{"formula": "Ti2NbVS8", "sg": "Pmmm", "xc": "SCAN", "total magnetic moment per atom [μB/atom]": 0.13}
{"formula": "BaCd2CSe", "sg": "P3m1", "case": "-1% biaxial strain in the (0001) plane", "xc": "GGA-PBE", "cell length a [Å]": 4.233, "lattice parameter c [Å]": 7.755, "theoretical density [g/cc]": 6.252, "average nearest-neighbour interatomic distance [Å]": 2.593, "minimum distance from Se to its nearest neighbors [Å]": 2.822, "longest Se bond length in the first coordination shell [Å]": 2.822}
{"formula": "Li2CuW2O8", "sg": "P-1", "xc": "GGA-PBE", "volume [Å^3/atom]": 11.3, "measured": "volume 10.64 Å³/atom (diffraction)"}
{"formula": "SnPtS4", "sg": "P-3m1", "xc": "PET-OMAD-S+D3(BJ) (machine-learned potential)", "remark": "doubtful: it relaxed to a cell whose proportions differ from the given one's by over 8%", "E_form [eV atom⁻¹]": -0.56}
{"formula": "Mg4HfSiO8", "sg": "C2/m", "case": "[010] axis strained uniaxially by +1%", "xc": "GGA-PBE", "volume [Å^3/atom]": 11.0}
{"formula": "GeS", "case": "2D slab", "xc": "HSEsol", "ionization energy [eV]": 5.23}
{"formula": "HfN", "sg": "P63/mmc", "case": "[0001] axis strained by +3.6%, remaining dimensions unchanged", "xc": "r2SCAN meta-GGA", "wavenumber of the lowest-lying optical phonon at the Brillouin zone centre (negative if imaginary) [cm-1]": 114.1}
{"formula": "MoNb2N3", "sg": "P4/mmm", "xc": "revPBE", "near-Fermi-level density of states (DOS, window half-width ≈ 0.4 eV) [states/eV per atom]": 0.540}
{"formula": "ZrCl4", "sg": "P2/c", "case": "[100] axis strained uniaxially by -1.2%", "xc": "PBE+D3(BJ)", "εs": 6.1}
{"formula": "HfTiMoN3", "sg": "P3m1", "case": "-4.5% (11-20) biaxial strain", "xc": "GGA-PBEsol", "calculated Eg [eV]": 0.00}
{"formula": "MoCu", "sg": "R-3m", "xc": "r2SCAN meta-GGA", "calculated Eg [eV]": 0.00}
{"formula": "Sn2GeSiO8", "sg": "R3m", "xc": "MACE-MPA-0+D3(BJ) (machine-learned potential)", "remark": "without LO-TO splitting", "highest optical phonon frequency at Γ [cm-1]": 1033}
{"formula": "TiCo2Al2", "sg": "I4mm", "case": "[100] axis strained uniaxially by -1%", "xc": "PET-OMAD-S (machine-learned potential)", "volume [Å^3/atom]": 12.4}
{"formula": "In", "sg": "Fm-3m", "xc": "GGA-PBE", "near-Fermi-level density of states (DOS, window half-width ≈ 0.2 eV) [states/eV per atom]": 0.455, "mean Fermi velocity ⟨vF⟩ [10⁵ m/s]": 14.31}
{"formula": "NaCu7O4", "sg": "P2/m", "xc": "B3LYP", "calculated Eg [eV]": 2.62}
{"formula": "YRh2", "sg": "Fd-3m", "case": "-1.5% (001) biaxial strain", "xc": "GGA-PBEsol", "strain energy per atom [meV per atom]": 5.556, "mean in-plane stress σ∥ (positive = tensile) [GPa]": -3.537}
{"formula": "rocksalt RbCl", "sg": "Fm-3m", "xc": "DFT-LDA", "calculated Eg^dir [eV]": 4.848, "measured": "band gap 8.2 eV (rocksalt, 80 K, direct, Γ15(3/2)-Γ1 interband threshold, optical absorption)"}
{"formula": "ordered MgTe0.75Se0.25", "sg": "P-43m", "xc": "GGA-PBEsol", "E_form [eV atom⁻¹]": -0.91}
{"formula": "ordered In0.75Al0.25P", "sg": "P3m1", "xc": "DFT-LDA", "volume [Å^3/atom]": 23.6}
{"formula": "Ga2NP", "sg": "P3m1", "xc": "WC", "near-Fermi-level density of states (DOS, window half-width ≈ 0.2 eV) [states/eV per atom]": 0.088}
{"formula": "ordered In0.25Ga0.75P", "sg": "R3m", "case": "[1-100] axis strained by +2.4%, remaining dimensions unchanged", "xc": "GGA-PBE", "hole eff. mass (directional harmonic avg.) [m_e]": 0.184, "strain energy per atom [meV per atom]": 4.910, "uniaxial stress (tension positive) [GPa]": 3.049}
{"formula": "HfTaSe4", "case": "sheet, +2% uniaxial strain in its plane, at right angles to a shortest lattice vector, other dimensions held", "xc": "GGA-PBEsol", "near-Fermi-level density of states (DOS, window half-width ≈ 0.2 eV) [states/eV per atom]": 0.384}
{"formula": "AlCu", "sg": "P4/mmm", "xc": "GGA-PBE", "wavenumber of the lowest-lying optical phonon at the Brillouin zone centre (negative if imaginary) [cm-1]": 223.8}
{"formula": "cubic Ba2BiTaO6", "xc": "GGA-PBE", "calculated Eg^dir [eV]": 2.651, "measured": "Ba2BiTaO6 (R-3): band gap 3.2 eV (film, 40 nm, optical absorption)"}
{"formula": "LaSc2SbO6", "sg": "R32", "xc": "HSE06 hybrid DFT", "calculated Eg [eV]": 1.95}
{"formula": "Ti3AlC2", "sg": "P63/mmc", "xc": "PET-MAD-S 1.6 (machine-learned potential)", "volume [Å^3/atom]": 12.8}
{"formula": "InTe", "case": "2D slab", "xc": "HSE06@PBE", "EA [eV]": 3.50}
{"formula": "TiSn2S6", "case": "2D slab, under an in-plane biaxial strain of +0.75%", "xc": "GGA-PBE", "average nearest-neighbour interatomic distance [Å]": 2.523, "vertical distance between the top and bottom atoms [Å]": 2.954, "minimum distance from Ti to its nearest neighbors [Å]": 2.474, "longest Ti bond length in the first coordination shell [Å]": 2.497}
{"formula": "MgZnHfSnO6", "sg": "R3", "case": "[0001] axis strained uniaxially by +2.4%", "xc": "r2SCAN meta-GGA", "strain energy per atom [meV per atom]": 4.190, "uniaxial stress (tension positive) [GPa]": 5.232}
{"formula": "Mo2BC", "sg": "I-4m2", "case": "(001)-plane biaxial strain: +2%, cell clamped out of plane", "xc": "GGA-PBEsol", "near-Fermi-level density of states (DOS, window half-width ≈ 0.2 eV) [states/eV per atom]": 0.477, "mean in-plane stress σ∥ (positive = tensile) [GPa]": 13.89}
{"formula": "CuPt-ordered In0.5Ga0.5Sb", "xc": "PW91", "near-Fermi-level density of states (DOS, window half-width ≈ 0.2 eV) [states/eV per atom]": 0.024}
{"formula": "Zr2CN", "sg": "Pmmn", "xc": "SCAN", "near-Fermi-level density of states (DOS, window half-width ≈ 0.4 eV) [states/eV per atom]": 0.216}